We ran r2SCAN meta-GGA on La2InCu (space group Fm-3m) (on the lattice of La2AgCu) and found that its calculated bandgap is 0.00 eV.
As measured, Si3N4 (Fd-3m) has a formation enthalpy of -776 kJ/mol, or -1.149 eV/atom (powder, oxide melt drop solution calorimetry). We ran optB86b-vdW on gamma-Si3N4 (space group Fd-3m) and found that its E_f is -1.15 eV per atom.
When Mg5ZnS2Te4 (space group Cm) is calculated with r2SCAN meta-GGA, the harmonic average of the effective mass of holes over crystal directions is 0.710 m_e, the highest Γ-point phonon frequency of the simulation cell is 335.8 cm⁻¹ and the formation energy referenced to the Imm2 phases of Zn3STe2 and Mg3STe2 is 20.75 meV per atom.
When monoclinic Tl4AgBr3I2 (space group C2/m, no. 12) is calculated with optB86b-vdW, the calculated bandgap is 1.97 eV.
We ran DFT (PBEsol) on orthorhombic Rb2SnBrI3 (space group Immm, no. 71) and found that its E_f is -1.29 eV per atom.
When CaMgTe2 (space group R-3m) is calculated with WC, the calculated smallest direct gap is 2.226 eV.
We ran HSE06 hybrid DFT on cubic NbNiGa (space group F-43m, no. 216) and found that its cell volume per atom is 15.4 Å^3/atom.
When tetragonal Ni2CuPb (space group I4/mmm, no. 139) is calculated with DFT (PBEsol), the elastic stiffness coefficient c13 is 143.8 GPa, the elastic stiffness coefficient c33 is 175.9 GPa, the elastic stiffness coefficient c44 is 60.65 GPa, the Poisson's ratio (Hill) is 0.384, the speed of sound (longitudinal, polycrystalline) is 4.155 km s⁻¹ and the v_t (polycrystal) is 1.806 km s⁻¹.